r²SCAN predicts that NaLi3H4Se4 in C2 has a static dielectric constant κ of 5.2.

r²SCAN predicts that Sr2PtZn3 in R-3m has a density of states N(E) averaged over approximately EF ± 0.2 eV of 0.547 states/eV per atom, a direction-averaged Drude plasma frequency of 5.308 eV, an ωp (basal plane) of 5.452 eV, a free-carrier plasma energy in the c direction of 5.009 eV, a ρ0λ averaged over transport directions of 11.43 10⁻¹⁶ Ω m² and a (ρλ)_ab of 10.62 10⁻¹⁶ Ω m².

PBEsol predicts that Mg4SbAs7 in P1 (remark: doubtful) has a static dielectric constant κ of 11.8.

In experiments on SnO2 (P42/mnm), the volume is 11.92 Å³/atom (diffraction). r²SCAN predicts that tin dioxide in C2/m, No. 12 has a volume per atom of 12.8 Å³/atom.

HSE06 gives TiNiCuAl in F-43m (-1% biaxial strain in the (001) plane) a volume per atom of 12.9 Å³/atom.

PBEsol predicts that GaInPoSe₂ in Cc, No. 9 has a computed minimum direct energy gap of 1.041 eV.

rev-vdW-DF2 gives ZrNbGe2Sb2 in P4mm a density of states N(E) averaged over approximately EF ± 0.2 eV of 0.303 states/eV per atom.

PBEsol gives F₆GaLa in R-3, No. 148 a conduction-band effective mass of 0.81 m_0.